{"compound": "Mn3Co3Sn2", "space_group": "P-4m2, No. 115", "system": "-1.6% (001) biaxial strain", "method": "rSCAN", "density of states within about 0.2 eV of the Fermi level [states/eV per atom]": 0.542, "spin polarisation near the Fermi level [%]": -17.95, "largest spin moment on one atom [μB]": 3.419}
{"compound": "CoAgCu4", "space_group": "Pm, No. 6", "method": "DFT-PBEsol", "density of states within about 0.2 eV of the Fermi level [states/eV per atom]": 0.590, "spin polarisation near the Fermi level [%]": -50.40, "largest spin moment on one atom [μB]": 1.389}
{"compound": "MnP-type FeAs", "system": "at a pressure of 10 GPa", "method": "DFT (LDA)", "net magnetic moment [μB per atom]": 0.00}
{"compound": "Co2NiCu", "space_group": "R3m, No. 160", "method": "AM05", "density of states within about 0.2 eV of the Fermi level [states/eV per atom]": 0.883, "mean Fermi velocity [10⁵ m/s]": 3.222, "spin polarisation near the Fermi level [%]": -59.03, "largest spin moment on one atom [μB]": 1.571}
{"compound": "HfZr2N3", "space_group": "P-3m1, No. 164", "method": "SevenNet-l3i5 (machine-learned potential)", "formation energy [eV per atom]": -1.75}
{"compound": "ordered Ga0.2Al0.8Sb", "space_group": "Imm2, No. 44", "system": "-0.75% (100) biaxial strain", "method": "PET-MAD-S 1.6 (machine-learned potential)", "volume [Å³ per atom]": 29.1}
{"compound": "As2Se3", "space_group": "C2/m, No. 12", "system": "+3% (100) biaxial strain", "experiment": "unstrained As2Se3 (C2/m): volume 23.13 Å³/atom (diffraction)", "method": "MACE-MPA-0+D3(BJ) (machine-learned potential)", "volume [Å³ per atom]": 25.3}
{"compound": "Ti2AlN3", "space_group": "P63mc", "system": "on the lattice of In2AlN3", "method": "DFT-PBE", "remark": "without LO-TO splitting", "highest zone-center phonon frequency [cm⁻¹]": 528}
{"compound": "BiNbC2", "space_group": "P63mc, No. 186", "system": "at a pressure of 1 GPa", "method": "r2SCAN+D3(BJ)", "hole mass (harmonic mean over directions) [m_e]": 0.395}
{"compound": "MnCoPd2", "space_group": "Pmmm", "system": "+2.4% biaxial strain in the (100) plane, other dimensions held", "method": "DFT-PBEsol", "net magnetic moment [μB per atom]": 1.62}
{"compound": "TiMn2", "space_group": "P63/mmc", "system": "+2% biaxial strain in the (0001) plane", "method": "DFT (LDA)", "density of states within about 0.4 eV of the Fermi level [states/eV per atom]": 1.335}
{"compound": "Ir3Ge7-type Mo3Sb7", "system": "at a pressure of 3 GPa", "method": "WC", "remark": "doubtful", "density of states within about 0.4 eV of the Fermi level [states/eV per atom]": 0.714}
{"compound": "Al4As3Sb", "space_group": "Pmm2", "system": "-1.6% biaxial strain in the (100) plane", "method": "DFT-PBE", "remark": "doubtful", "static dielectric constant": 12.2}
{"compound": "Al7As4Sb3", "space_group": "R3m, No. 160", "method": "MACE-MPA-0+D3(BJ) (machine-learned potential)", "elastic constant C44 [GPa]": 25.84}
{"compound": "FePtAs", "space_group": "P-62m, No. 189", "system": "-3.6% (0001) biaxial strain", "method": "DFT-PBE", "density of states within about 0.2 eV of the Fermi level [states/eV per atom]": 1.175, "spin polarisation near the Fermi level [%]": -57.52, "largest spin moment on one atom [μB]": 2.592, "mean in-plane stress, positive in tension [GPa]": -2.273}
{"compound": "V6O13", "space_group": "C2/m, No. 12", "system": "-1.5% (001) biaxial strain", "method": "DFT (LDA)", "net magnetic moment [μB per atom]": 0.19}
{"compound": "Ba2ZrTiO6", "space_group": "P4mm", "system": "-1.5% biaxial strain in the (001) plane", "method": "DFT-PBEsol", "computed smallest direct gap [eV]": 2.487}
{"compound": "Ta2MoN3", "space_group": "P-6m2, No. 187", "system": "at a pressure of 4 GPa", "method": "DFT-r2SCAN", "volume [Å³ per atom]": 10.5}
{"compound": "cubic spinel CuRh2O4", "method": "revPBE", "net magnetic moment [μB per atom]": 0.00}
{"compound": "ordered Ga0.625Al0.375Se0.75S0.25", "space_group": "P3m1, No. 156", "system": "+2% (0001) biaxial strain", "method": "SevenNet-0+D3(BJ) (machine-learned potential)", "energy relative to the unstrained cell [meV/atom]": 5.517, "mean in-plane stress, positive in tension [GPa]": 1.815}
{"compound": "PbGeO3", "space_group": "Pm-3m, No. 221", "system": "+2% strain along [001], no Poisson relaxation", "method": "DFT-HSE06", "computed smallest direct gap [eV]": 2.625}
{"compound": "perovskite-type RbNbO3", "space_group": "Amm2, No. 38", "system": "-2.4% axial strain in the [001] direction", "method": "GW (G0W0 from PBE)", "computed smallest direct gap [eV]": 4.017}
{"compound": "ScAlN2", "space_group": "C2/m", "method": "PET-OMAD-S (machine-learned potential)", "volume [Å³ per atom]": 9.8}
{"compound": "CdMn2Te3", "space_group": "P3m1, No. 156", "method": "MACE-MPA-0 (machine-learned potential)", "lowest optical phonon at the zone centre (negative if imaginary) [cm⁻¹]": 20.30}